DFT results

crystal & symmetry & case & expt. & functional & remark & result \\
\hline
SiSe2 & I-42d & at 1.5 GPa & - & HSE & - & computed minimum direct band gap 3.296 eV \\
ZrPtSe2Te2 & P3m1 & - & - & HSE06+D3(BJ) & - & computed bandgap 0.0 eV \\
Al1 Ga1 Se5 & I$\bar{4}$ & at 2 GPa & - & GGA-PBEsol & - & low-frequency dielectric constant 21 \\
Be1 Mn3 Se4 & R3m & on the lattice of BeZn3Se4 & - & GGA-PBEsol & - & electronic density of states near the Fermi level (within about 0.2 eV) 0.504 states/eV per atom; spin polarization near the Fermi level -22.88 %; maximum atom-resolved spin moment 4.093 μ_B \\
Au1 Ba1 Ga1 Sn2 & I4mm & - & - & GGA-PBEsol & - & basal-plane ρλ 14.46 10⁻¹⁶ Ω m²; bulk resistivity × MFP, c direction 30.69 10⁻¹⁶ Ω m²; Poisson's ratio (Voigt–Reuss–Hill average) 0.309; polycrystalline P-wave velocity 3.402 km/s; v$_t$ (polycrystal) 1.788 km/s; Debye temperature Θ$_D$ from the average sound velocity 202.2 K \\
C2 Mo1 Si1 Ti2 & P$\bar{6}$m2 & - & - & r²SCAN+D3(BJ)-ATM & - & formation energy -0.7 eV atom⁻¹ \\
B1 Cl1 Se1 & Amm2 & +2% uniaxial strain along [010] & - & r²SCAN+rVV10 & - & V/N 24 Å^3/atom \\
Ge4SF6 & R3 & at 4.5 GPa & - & SevenNet-l3i5+D3(BJ) (machine-learned potential) & doubtful: it relaxed to a cell whose proportions differ from the given one's by over 8% & V/N 15 Å^3/atom \\
Pb1 S1 Se1 Sn1 & Cm & - & - & DFT-LDA & - & frequency of the lowest Γ-point optical mode (negative values denote imaginary frequencies) 36.86 1/cm \\
Fe6 Si1 Zn1 & P4/mmm & on the lattice of Fe6SnSi & - & SOGGA11 & - & computed bandgap 0.0 eV \\
Ag2 Ni1 W1 & Pmmm & - & - & EAM (force field) & - & frequency of the lowest Γ-point optical mode (negative values denote imaginary frequencies) 36.71 1/cm \\
Mo1 N3 Y1 & P2$_1$/m & - & - & HSE & - & avg. distance from Y to its 6 NNs 2.363 angstrom \\
AgZn2InO4 & I-42m & - & - & BEEF-vdW & - & frequency of the lowest Γ-point optical mode (negative values denote imaginary frequencies) 57.91 1/cm \\
Hf2 Mo1 & Cmcm & +1% uniaxial strain along [010] & - & MACE-MPA-0 (machine-learned potential) & - & V/N 20 Å^3/atom \\
La1 N2 Zr1 & R$\bar{3}$m & - & - & GGA-PBEsol & - & C13 133.5 GPa; C33 377.4 GPa; C44 134.8 GPa; Drude ħω_p (rms average over x, y and z) 5.480 eV; intraband plasma frequency ω$_p$ (E ∥ ab) 5.481 eV; c-axis Drude plasma frequency 5.479 eV \\
Ag1 Cd1 Cu1 Si1 Te4 & I$\bar{4}$ & +2% biaxial strain in the (110) plane & - & CAM-B3LYP+SOC & - & computed bandgap 3.1 eV \\
Li1 Rh1 Sn1 Zr1 & F$\bar{4}$3m & - & - & r²SCAN & - & m$_e$* 2.63 m_0 \\
Al1 La6 Si1 Zn4 & I4/mmm & - & - & SevenNet-l3i5 (machine-learned potential) & - & frequency of the lowest Γ-point optical mode (negative values denote imaginary frequencies) 50.00 1/cm \\
Ga1 Ru3 & I4/mmm & - & - & GGA-PBEsol & - & C13 219.2 GPa; C33 380.8 GPa; C44 128.8 GPa; Poisson's ratio (Voigt–Reuss–Hill average) 0.344; polycrystalline P-wave velocity 5.928 km/s; v$_t$ (polycrystal) 2.894 km/s \\
As1 Ba1 Rh2 & R$\bar{3}$m & - & - & GGA-PBEsol & - & frequency of the lowest Γ-point optical mode (negative values denote imaginary frequencies) 56.74 1/cm; phonon-limited in-plane resistivity ρ$_{ab}$ at 300 K 23.90 μΩ·cm; phonon resistivity ρ$_{ph}$ parallel to c at T = 300 K 76.50 μΩ·cm; λ$_{ep}$ 0.354; mean free path of electrons at 300 K 6.543 nm \\
K1 La1 O6 Zr2 & Imm2 & - & - & HSE & - & computed minimum direct band gap 5.355 eV \\
K4AuI2Cl & P2/m & - & - & r²SCAN & - & frequency of the lowest Γ-point optical mode (negative values denote imaginary frequencies) 29.94 1/cm; mean clamped-ion dielectric constant 2.880; orientationally averaged refractive index in the long-wavelength limit 1.697 \\
As2 Br1 I1 Sr4 & R$\bar{3}$m & - & - & mBEEF & - & V/N 36 Å^3/atom \\
Ag2 Br2 Cl2 Hg1 & C2 & - & - & MACE-MPA-0 (machine-learned potential) & - & modulus of rigidity (Hill average) 3.62 GPa; aggregate Young's modulus Y (VRH) 9.51 GPa; Poisson's ratio (Voigt–Reuss–Hill average) 0.313; polycrystalline P-wave velocity 1.694 km/s; v$_t$ (polycrystal) 0.884 km/s; Debye temperature Θ$_D$ from the average sound velocity 91.69 K \\
Ca1 P1 Rh1 & P6$_3$/mmc & on the lattice of CaAuP & - & DFT-LDA & - & net spin moment 0.0 μ_B/atom \\
K2AcYSe4 & P2/m & - & - & GGA-PBEsol & - & low-frequency dielectric constant 13 \\
Be2 S4 Se1 Zn3 & I$\bar{4}$m2 & +1.2% shear strain between [100] and [001] & - & GGA-PBEsol & without LO-TO splitting & highest Γ-point phonon frequency 590 1/cm \\
Ga1 P1 Pd5 & P4/mmm & - & - & r²SCAN+rVV10+SOC & - & electronic density of states near the Fermi level (within about 0.2 eV) 0.119 states/eV per atom \\
Hg1 In2 Se3 Te1 & Cm & - & - & HSE & - & computed bandgap 1.2 eV \\
Hf1 Pt2 Ru2 Sb4 Ti3 & C2 & - & - & SevenNet-l3i5 (machine-learned potential) & - & compression modulus 157 GPa \\
lead sulfide & P2$_1$/m & at 1.5 GPa & PbS (Fm-3m) at ambient pressure: volume 25.91 Å³/atom (150 K, diffraction) & optB86b-vdW & - & V/N 28 Å^3/atom \\
Au2 Ta1 & I4/mmm & - & - & HSE & - & formation energy 0.1 eV atom⁻¹ \\